Computed values

| compound | symmetry | system | theory | volume [Å³/atom] | measured |
|---|---|---|---|---|---|
| Cu$_2$Ag$_5$In$_3$ | Pm | at 1.5 GPa | PBE | 18.8 | - |
| rhombohedral Bi | R-3m | - | PBE | 36.8 | volume 35.38 Å³/atom (diffraction) |
| molybdenum | - | at 10 GPa | PBE | 15.3 | Mo (Im-3m) at ambient pressure: volume 15.59 Å³/atom (diffraction) |
| niobium phosphide | P-6m2 | - | LDA | 15.3 | - |
| HfZr$_2$N$_3$ | P-3m1 | - | PET-OMat-S (machine-learned potential) | 12.0 | - |
| ZrMoSe$_2$Te$_2$ | Cm | uniaxially strained by -1% along [001] | PBE+D3(BJ) | 23.7 | - |
| Mo$_3$VS$_8$ | Imm2 | - | PBE+D3(BJ) | 17.0 | - |
| CdZnAsI | P3m1 | - | PET-MAD-S 1.6+D3(BJ) (machine-learned potential) | 28.8 | - |
| sodium gallate | P3m1 | - | MACE-MPA-0 (machine-learned potential) | 13.7 | NaGaO2 (Pna21): volume 13.12 Å³/atom (diffraction) |
| InAlN$_2$ | P3m1 | at 4.5 GPa | r2SCAN | 12.6 | - |
| GeSiCSn | Pmn2$_1$ | uniaxially strained by +1% along [001] | PBEsol+D3(BJ) | 17.9 | - |
| Cd$_2$OS | P3m1 | - | rev-vdW-DF2 | 21.1 | - |